HSE06 hybrid DFT gives the (100) surface of NaMg2AlS4 (I-42m) (9.0 Å film) a calculated energy band gap of 3.0 eV.
DFT (PBEsol) gives a Ba2HfO4(001) slab (I4/mmm) (6.7 Å film) (remark: doubtful: the cell, or its vacuum, may be too small for this result) a calculated energy band gap of 2.8 eV.
PET-MAD-S 1.6 (machine-learned potential) gives Ba3Pd2Ag7 (R-3m) (remark: without LO-TO splitting) a highest Γ-point phonon frequency of 183 1/cm.
HSE06 hybrid DFT gives the point defect Al_Cu in CuPbF6 (P-1) (1 in 4) a calculated energy gap between occupied and unoccupied states of 1.249 eV, a net μ_spin per cell of 2 μ_B and a maximum local spin moment of 0.836 μ_B.
r2SCAN meta-GGA gives an Y3Ni2Si2(100) slab (Immm) (10.0 Å film) an average distance from each atom to its closest neighbor of 2.527 Å, a film thickness measured between the outermost atomic centers of 8.011 Å and a shortest interatomic distance of 2.233 Å.
DFT-LDA gives a sheet of CoI3 (C2/m) (3 layers) (remark: doubtful) a mh* (harmonic average over directions) of 5.063 m_0.
r2SCAN meta-GGA predicts that a NiCu6(001) slab (C2/m) (22.5 Å film) has a workfunction of 4.5 eV.
DFT (PBEsol) predicts that the point defect Al_Si (next to 6 Co, 1 Mo and 6 Si) in MoCo3Si4 (R3) (1 in 16) has a ΔE_sub of 0.3 eV.
HISS predicts that a Pb3S2Te(010) slab (C2/c) (19.5 Å film) has a calculated energy band gap of 0.9 eV.
rev-vdW-DF2 gives the point defect Se_Te^0 (site 1 of 4) in Mo4SSe3Te4 (P1) (24-atom cell, from the pure elements) (remark: doubtful: it includes the strain energy of another functional's geometry) a defect formation enthalpy ΔHf of -0.7 eV.
MACE-MPA-0 (machine-learned potential) gives MoMn2Ga (Fm-3m) a ΔEf of -0.1 eV per atom.
r2SCAN meta-GGA predicts that the (100) surface of La4Ag3Sn (I4/mmm) (5.4 Å film) has a γ_surf of 0.8 J/m².
SevenNet-0+D3(BJ) (machine-learned potential) predicts that a two-dimensional structure of Sb2S2Te (R3m) (2 layers) has a cleavage energy of 0.4 J/m².
mBEEF predicts that Pt substituting for Sc in wolframite-type ScTaO4 (P2/c) (1 in 4) has a net μ_spin per cell of 1 μ_B and a maximum local spin moment of 0.579 μ_B.
DD-r²SCANH gives the point defect Cs_Rb in RbBaRhF6 (F-43m) (1 in 4) a calculated width of the largest electronic gap close to EF of 7.755 eV and a calculated energy gap between occupied and unoccupied states of 7.755 eV.
optB88-vdW predicts that 4Hc-TaSe2 (P63mc) has a D(E) averaged from about 0.4 eV below to about 0.4 eV above EF of 0.673 states/eV per atom.
HSE12s gives the point defect V_Au^0 in La2Au2Al (P4/mbm) (30-atom cell) a D(E) averaged from about 0.4 eV below to about 0.4 eV above EF of 0.648 states/eV per atom.
r2SCAN meta-GGA predicts that Co2Fe2PdPtNi2 (P2/m) has a mean atomic volume of 12 Å3/atom.
DFT (PBEsol) predicts that ScAl4N5 (I-4m2) has a calculated width of the largest electronic gap close to EF of 2.536 eV and a calculated energy gap between occupied and unoccupied states of 2.536 eV. Experimentally, Sc0.20Al0.80N (wurtzite, P63mc) has a band gap of 5.4 eV (film, optical absorption).
r2SCAN meta-GGA predicts that AlAs has a lattice constant a of 5.677 Å, a density ρ of 3.700 g cm⁻³, an average distance from each atom to its closest neighbor of 2.458 Å and a shortest interatomic distance of 2.458 Å. Measurements on it find a = 5.661 Å (zincblende, 298 K) and a density of 3.76 g/cm³ (cubic, 300 K).
HSE06 hybrid DFT gives BaNiCu2 (R3m) a D(E) averaged from about 0.2 eV below to about 0.2 eV above EF of 0.411 states/eV per atom and an average vF of 6.398 10⁵ m/s.
HSEsol gives an Y5Bi4S(110) slab (I4/m) (20.4 Å film) a workfunction of 3.8 eV.
DFT (PBEsol) predicts that Y substituting for La (site 2 of 2) in La6RuIr2Rh (R3) (1 in 18) has a D(E) averaged from about 0.4 eV below to about 0.4 eV above EF of 0.566 states/eV per atom.
PET-OMat-S (machine-learned potential) gives Ta8VCr3Fe4 (P4/mmm) a mean atomic volume of 15 Å3/atom.
HSE06 hybrid DFT gives a Nb2PtAl3(10-10) slab (P63/mmc) (9.0 Å film) a workfunction of 3.9 eV.
DFT (PBEsol) predicts that YPt2Ge (Pnma) (remark: without LO-TO splitting) has a highest Γ-point phonon frequency of 250 1/cm.
DFT (PBEsol) predicts that the (100) surface of Pt2AgZn2 (P4/mbm) (7.3 Å film) has a D(E) averaged from about 0.2 eV below to about 0.2 eV above EF of 0.302 states/eV per atom.
HSE06 hybrid DFT predicts that an Y5Ru4Ni(101) slab (P4/mmm) (13.2 Å film) (remark: doubtful: it includes the strain energy of another functional's geometry) has a γ_surf of 2.0 J/m².
rVV10 gives a sheet of Hf2NbSnS8 (P2/m) (2 layers) a D(E) averaged from about 0.2 eV below to about 0.2 eV above EF of 0.280 states/eV per atom.
HISS predicts that Fe3Pt2Pd (P4/mmm) has a magnetization M of 1.8 μB per atom.
DFT (PBEsol) gives Rh3Cu4 (I4/mmm) a D(E) averaged from about 0.4 eV below to about 0.4 eV above EF of 0.986 states/eV per atom.
r2SCAN meta-GGA predicts that Be2SnGeP4 (I-4) has a mean atomic volume of 19 Å3/atom.